First-principles data

monoclinic B$_{4}$C (Cm)
functional: r2SCAN+rVV10
isotropic shear modulus: 212 GPa
isotropic Young's modulus: 494 GPa
isotropic Poisson's ratio: 0.168
expt.: B4C (R-3m): shear modulus = 188 GPa (ceramic, hot pressed), Poisson's ratio = 0.2 (ceramic, 296 K, hot pressed, porosity <5%); B4C (rhombohedral, R-3m): Young's modulus = 448 GPa

L12 Mn3Ir (Pm-3m)
functional: LAK
lattice constant a: 3.920 Å
expt.: a = 3.778 Å (L12 ordered cubic)

TiBr4 (Pa-3)
functional: DFT (r2SCAN)
calculated least direct gap: 3.05 eV

hexagonal Cr$_{2}$GaC (chromium gallium carbide) (P6$_{3}$/mmc)
functional: revPBE
spin moment of Cr: 0.81 μB

monoclinic H$_{4}$B$_{2}$O$_{4}$ (P2$_{1}$/c)
functional: revPBE+D3
lattice constant a: 7.442 Å
lattice constant b: 7.678 Å
lattice constant c: 7.139 Å
cell angle β: 116.48 degrees

Mg$_{3}$Al$_{2}$Si$_{3}$O$_{12}$ garnet
functional: B3LYP
remark: the highest of several
LO phonon at Γ: 1046 cm⁻¹

green phase BaYb$_{2}$CuO$_{5}$
functional: PBE0
lattice constant a: 12.038 Å
lattice constant b: 5.602 Å
lattice constant c: 7.085 Å
expt.: a = 12.065, b = 5.615, c = 7.057 Å (diffraction, on the paper's own axes)

α-Zr (P6$_{3}$/mmc)
functional: DFT (LDA)
longitudinal speed of sound: 4.52 km/s
transverse speed of sound: 2.03 km/s
Debye temperature: 243 K
expt.: longitudinal speed of sound = 4650 m/s (hexagonal, 298 K), transverse speed of sound = 2.261 km/s, Debye temperature = 280 K (polycrystal, from elastic constants, from room-temperature ultrasonic velocities)

rocksalt KI
functional: HSE06+D3
formation energy: -1.7 eV per atom
expt.: formation enthalpy = -327.9 kJ/mol (compiled standard enthalpy)

cubic perovskite KMgF$_{3}$, single point on the r2SCAN geometry
functional: r2SCAN with independent particles and G0W0's gap, where absorption reaches 1 per μm
remark: by direct transitions alone, 0.33 eV above the indirect gap
calculated optical gap: 12.75 eV

cubic intermetallic Zr$_{3}$Al (Pm$\bar{3}$m)
functional: revPBE
isotropic shear modulus: 54.2 GPa
isotropic Young's modulus: 137 GPa
isotropic Poisson's ratio: 0.263
elastic constant C11: 143 GPa
elastic constant C12: 72.8 GPa
elastic constant C13: 72.8 GPa
expt.: Young's modulus = 135 GPa (L1_2)

rhombohedral NaBO$_{2}$ (R$\bar{3}$c)
functional: PBE0
calculated band gap: 6.7 eV

orthorhombic LiCuVO$_{4}$
functional: DFT (r2SCAN)
cohesive energy: 5.10 eV per atom

orthorhombic AgCd$_{2}$GaS$_{4}$ (silver cadmium gallium sulfide) (Pmn2$_{1}$)
functional: DFT (r2SCAN)
lattice constant a: 8.177 Å
lattice constant b: 6.923 Å
lattice constant c: 6.629 Å
expt.: a = 8.139, b = 6.939, c = 6.601 Å (293 K, diffraction, on the paper's own axes)

marcasite-type OsP2 (Pnnm)
functional: r2SCAN+rVV10, corrected for spin-orbit coupling
formation energy: -0.6 eV per atom
expt.: formation enthalpy = -31.5 kcal/mol, or -0.455 eV/atom (298 K)

monoclinic Ba$_{2}$V$_{2}$Te$_{2}$O$_{11}$ (P2$_{1}$/m)
functional: DFT (r2SCAN)
lattice constant a: 7.522 Å
lattice constant b: 7.675 Å

fluorite CdF2 (Fm-3m)
functional: SCAN
volume: 13 Å³ per atom
expt.: volume = 13.03 Å³/atom (diffraction)

tetragonal V$_{5}$Si$_{3}$
functional: r2SCAN-L
formation energy: -0.5 eV per atom
expt.: formation enthalpy = -462.6 kJ/mol (tetragonal)

monoclinic Ba$_{6}$BiB$_{3}$S$_{12}$ (P2$_{1}$/c)
functional: DFT (PBEsol)
calculated band gap: 2.4 eV

rocksalt BaO
functional: AM05
bulk modulus: 73 GPa
expt.: bulk modulus = 68.5 GPa

Al2SiO4(OH)2 (Pnma)
functional: BEEF-vdW
lattice constant a: 9.053 Å
lattice constant b: 8.650 Å
lattice constant c: 4.724 Å

cubic Be$_{2}$C (beryllium carbide) (Fm$\bar{3}$m), single point on the r2SCAN geometry
functional: diffusion Monte Carlo
cohesive energy: 5.06 eV per atom
expt.: cohesive energy = 5.12 eV per atom (cubic, atomization energy from thermochemical data at 298 K)

tetragonal intermetallic RhGa$_{3}$ (P4$_{2}$/mnm)
functional: B3LYP
volume: 18 Å³ per atom
expt.: RhGa3 (Cmc21): volume = 15.56 Å³/atom (diffraction)

orthorhombic GdScS$_{3}$ (gadolinium scandium sulfide) (Pnma)
functional: r2SCAN+D3
volume: 21 Å³ per atom
expt.: volume = 21.24 Å³/atom (diffraction)